Simulation summary

DFT-HSE06 gives InAl3P2As2 (P-4m2) a theoretical lowest direct bandgap of 2.043 eV.

DFT-HSE06 predicts that Ca4P2IBr (P2/m) has a theoretical lowest direct bandgap of 2.412 eV and a directionally averaged hole effective mass (harmonic mean) of 0.706 mₑ.

In the lab, GaN (F-43m) shows a band gap of 3.3 eV (cubic). HSE12s gives zinc-blende gallium(III) nitride (F-43m, #216) a theoretical lowest direct bandgap of 3.217 eV.

HSE12 predicts that ordered Na0.5Li0.5BeSb (P-3m1, #164) has a theoretical lowest direct bandgap of 2.299 eV.

DFT-HSE06 gives CaPbHf2O6 (Imm2) (+1% biaxial strain in the (100) plane) a theoretical lowest direct bandgap of 4.601 eV.

In the lab, unstrained BiNbO4 (P-1) shows a band gap of 3.36 eV (powder, diffuse reflectance). DFT-PBEsol predicts that BiNbO4 (Cmc21) (+2% biaxial strain in the (001) plane) has a theoretical lowest direct bandgap of 2.696 eV.

DFT-HSE06 predicts that Al3AsIn3P5 (Cm, #8) has a theoretical lowest direct bandgap of 2.245 eV.

In the lab, unstrained YN (Fm-3m) shows a smallest direct gap of 1.45 eV (powder, optical absorption edge). DFT-HSE06 predicts that rock-salt yttrium mononitride (+1.5% (001) biaxial strain) has a theoretical lowest direct bandgap of 1.553 eV, a strain energy per atom of 7.255 meV per atom and an average of the two in-plane principal stresses (tension taken as positive) of 5.131 GPa.